DFT results

Compound, Symmetry, System, Functional, Remark, Result, observed
rocksalt bismuth monoselenide, -, at 1 GPa, GFN1-xTB (tight binding), -, mean atomic volume 25.9 Å^3/atom, BiSe (Fm-3m) at ambient pressure: volume = 26.87 Å³/atom (diffraction)
AuSb2, Pa-3, -, MACE-MPA-0 (machine-learned potential), without LO-TO splitting, highest-frequency Γ mode without LO–TO splitting 154 cm⁻¹, -
YSc2AlN4, Cmme, -, PBEsol, -, ΔE relative to the I4/mmm configuration 27.72 meV per atom, -
NaCsCl₂, No. 63, -, PET-OMat-S (machine-learned potential), -, lowest optical-branch frequency at the BZ center (negative for an imaginary mode) 23.57 cm⁻¹, -
HfGeSi₂O₈, No. 160, -, HSE06@PBE, -, computed band gap 5.68 eV, -
Zn₂PCl, No. 156, -, LDA, -, E_form -0.48 eV atom⁻¹, -
B2 AlIr, No. 221, at 1.5 GPa, PBEsol, -, Fermi velocity averaged over the Fermi surface 4.669 10⁵ m/s, -
beta-LiAsSe₂, -, -, PBEsol, -, shortest Li nearest-neighbor distance 2.688 Å, -
GaAgSeTe, No. 8, -, LDA, -, E_form -0.10 eV atom⁻¹, -
MoTiTe₄, No. 187, -, PBEsol, -, N(E) within ~0.2 eV of EF 0.354 states/eV per atom, -
wurtzite aluminum phosphide, No. 186, "-3.6% biaxial strain in the (11-20) plane, other dimensions held", PBE0@PBE, -, computed Eg^dir 3.844 eV, unstrained AlP (F-43m): smallest direct gap = 3.62 eV
SnMg₄GeSi₂N₈, No. 1, -, PET-OMAD-S (machine-learned potential), -, mean atomic volume 11.7 Å^3/atom, -
MoW₄CAs₄, No. 156, -1.5% biaxial strain in the (11-20) plane, PBEsol, -, mean atomic volume 14.4 Å^3/atom, -
AlFeNiO₄, No. 74, -, r2SCAN, -, largest local spin magnetic moment μ_spin 4.110 μB, -
boron antimonide (BSb), -, two-dimensional crystal, PW91, -, ionization energy 4.51 eV, -
tungsten diselenide (WSe₂), -, "two-dimensional crystal, on the lattice of TiSe2", r2SCAN+rVV10, -, computed band gap 0.00 eV, -
Cu3Au-type Pt₃Mn, -, -, PBE, -, direction-averaged ωp 5.945 eV; (ρλ)_avg over directions 7.737 10⁻¹⁶ Ω m², -
Ni₄CoSi₁₀, No. 166, -, LDA, -, N(E) within ~0.4 eV of EF 0.219 states/eV per atom, -
TiZrNbN₃, No. 156, -, PBEsol, -, mean atomic volume 10.5 Å^3/atom, -
Ag₅In₃S₄, No. 8, at 1 GPa, PBE+D3(BJ), -, computed band gap 0.00 eV, -
rocksalt niobium carbide, No. 225, on the lattice of NbN, PBE, -, N(E) within ~0.2 eV of EF 0.354 states/eV per atom, -
SrCaO2, P4/mmm, -, LDA, -, mean atomic volume 14.9 Å^3/atom, -
Cd2SSe, P4/mmm, "+1.6% uniaxial strain along [001], other dimensions held", PBEsol, -, lowest optical-branch frequency at the BZ center (negative for an imaginary mode) 38.84 cm⁻¹, -
CoAuGa3, P3m1, on the lattice of CoAuAl3, LDA, -, mean NN distance 2.433 Å; mean radius of the first coordination shell around the gallium site 2.625 Å, -
ZrSSe, -, sheet, RPBE, -, ionization energy 5.89 eV, -
ZnCdGeO₄, No. 51, -, PBE, -, bulk modulus 141 GPa, -
Mo₂WTaS₈, No. 25, +1.2% uniaxial strain along [100], PBE+D3(BJ), -, d_max from S to its first coordination shell 2.445 Å; mean ε_trans -0.205 %, -
Ni, Fm-3m, -, PBE, -, bulk modulus 199 GPa, "bulk modulus = 190 GPa (polycrystal, 300 K)"
Ge₇Sn, No. 156, -, r2SCAN+rVV10, -, mean atomic volume 24.1 Å^3/atom, -
Ga₂SeS, No. 187, -, GW (G0W0 from PBEsol), -, computed Eg^dir 2.039 eV, -
ZrHfN, No. 65, -1.2% biaxial strain in the (100) plane, PBE, -, d_max from Zr to its first coordination shell 2.247 Å; out-of-plane strain ε⊥ for the (100) orientation 0.700 %, -
GaInSc₂O₆, No. 187, -, SevenNet-0 (machine-learned potential), -, bulk modulus 163 GPa, -